Calculated properties

Calculations on the Al2PAs (11-20) surface (R3m) (4.0 Å thick) with PBE+D3(BJ) yield an EA of 3.73 eV.
Calculations on FeB-type YNi (Pnma) with DFT-PBEsol yield an average volume per atom of 19.4 Å^3/atom. When it is measured, the volume is 20.34 Å³/atom (diffraction).
Calculations on Fe on the Ni site (FeNi) in NiO (R-3m) (1/14 substitution) with DFT-PBEsol (remark: doubtful: the moment doesn't fit the electron count, so bands are partly filled on this k-mesh) yield a net spin magnetic moment per cell of 2.443 μB and a highest spin magnetic moment among all atomic sites of 3.469 μB.
With MACE-MPA-0+D3(BJ) (machine-learned potential), we obtain for ZnInAlO4 (Imma) a bulk elastic modulus of 169 GPa.
With DFT-PBEsol, we obtain for Ge2SnN4 (Pm) a conduction-band effective mass of 0.19 m_e.
With DFT-PBEsol, we obtain for an atomically thin sheet of MoWTe4 (Pm) (2 monolayers) an electronic density of states near the Fermi level (within about 0.2 eV) of 0.221 states/eV per atom.
Calculations on a neutral As vacancy (7-fold site) in Ca3In2As4 (Pnnm) (36-atom cell) with HSEsol (remark: doubtful) yield a net spin magnetic moment per cell of 0.000 μB and a highest spin magnetic moment among all atomic sites of 0.000 μB.
Calculations on a neutral Mg monovacancy (VMg) (site 2 of 2) in TiZrMg2S6 (R3) (relative to the pure elements, supercell of 40 atoms) with DFT-PBE yield a formation energy E_f of 4.73 eV.
With PET-OMAD-S (machine-learned potential), we obtain for the Bi2Te3-type In2Te3 (11-20) surface (4.3 Å thick) a surface energy σ of 0.20 J/m^2.
With DFT-PBEsol, we obtain for the (010) surface of Cd3SSe2 (Imm2) (19.1 Å film) an ionization potential of 5.76 eV.
With rev-vdW-DF2, we obtain for an atomically thin sheet of MgP2SnS6 (C2) (2 monolayers) a conduction-band effective mass of 0.68 m_e.
With DFT-PBEsol, we obtain for a (010) film of TiPtSi2 (about 11 Å thick (on the ordered crystal's own axes)) a WF of 4.05 eV.
With HSE06@PBE, we obtain for the (110) surface of chalcopyrite ZnGeP2 (I-42d) (7.8 Å film) an ionization potential of 5.79 eV.
With DFT-PBE, we obtain for the wurtzite GaSb (11-20) surface (8.8 Å thick) an EA of 3.83 eV. Measurements on GaSb (cubic, F-43m) find an electron affinity of 4.06 eV (300 K).
Calculations on Bi on the Ge site (BiGe) in SnGeS4 (I-4) (1/5 substitution) with RPBE yield a net spin magnetic moment per cell of 1 μB and a highest spin magnetic moment among all atomic sites of 0.199 μB.
With DFT-PBE, we obtain for a neutral As vacancy in wurtzite AlAs (P63mc) (48-atom cell) a net spin magnetic moment per cell of 1 μB and a highest spin magnetic moment among all atomic sites of 0.130 μB.
Calculations on the (11-20) surface of Li2ZnSi3 (P3m1) (6.1 Å film) with DFT-PBEsol (remark: doubtful: it includes the strain energy of another functional's geometry) yield a surface energy σ of 1.00 J/m^2.
With DFT-PBEsol, we obtain for the VTiZrN3 (11-20) surface (P3m1) (4.6 Å thick) a WF of 3.33 eV.
With PBE+D3(BJ), we obtain for the GaAlAsBi (11-20) surface (R3m) (4.3 Å thick) a surface energy σ of 0.49 J/m^2.
With DFT (LDA), we obtain for the (100) surface of Sr2HfTiO6 (I4/m) (5.5 Å film) an average nearest-neighbor distance ⟨dNN⟩ of 1.989 angstrom, a film thickness (nucleus to nucleus) of 4.700 angstrom and a shortest interatomic distance of 1.753 angstrom.
With DFT-PBEsol, we obtain for InCsSe3 (P2_1/c) a theoretical band-gap energy of 1.32 eV.
With WC, we obtain for the CuCo (001) surface (P2/m) (6.1 Å thick) a WF of 5.00 eV.
Calculations on Ga on the Au site (GaAu) in Sn3CuAu2 (P6_3/mmc) (25% Ga-doped) with r2SCAN+D3(BJ) (remark: doubtful) yield an electronic density of states near the Fermi level (within about 0.4 eV) of 0.379 states/eV per atom.
With DFT (r2SCAN), we obtain for an atomically thin sheet of VHfTe4 (P2/m) (1L nanosheet) a WF of 5.09 eV.
With DFT-PBE, we obtain for the TiHfO4 (100) surface (P-42_1m) (7.1 Å thick) an EA of 5.06 eV.
Calculations on an atomically thin sheet of SnZrS4 (P2/m) (2 monolayers) with DFT (LDA) yield an EA of 6.70 eV.
Calculations on a neutral Zn vacancy (site 3 of 6) in Zn6S4SeTe (P3m1) (36-atom cell, from the pure elements) with DFT-PBE (remark: doubtful: it includes the strain energy of another functional's geometry) yield a formation energy E_f of 2.51 eV.
Calculations on a neutral Si monovacancy (VSi) in stishovite (SiO2) (24-atom simulation cell, Si-rich chemical potentials) with DFT-PBEsol yield a formation energy E_f of 14.16 eV.
With DFT-PBEsol, we obtain for the γ-TaNO (100) surface (12.4 Å thick) an EA of 4.70 eV.
With DFT-PBEsol, we obtain for the rock-salt HfN (001) surface (13.5 Å thick) a WF of 2.34 eV. Experiment gives HfN (Fm-3m) a work function of 3.7 eV.
With DFT-PBEsol, we obtain for CuLiS2 (Pnnm) a theoretical minimum vertical band gap of 0.872 eV.
Calculations on the Sr4Ba (10-11) surface (R-3m) (10.9 Å thick) with rev-vdW-DF2 yield an electronic density of states near the Fermi level (within about 0.2 eV) of 1.413 states/eV per atom.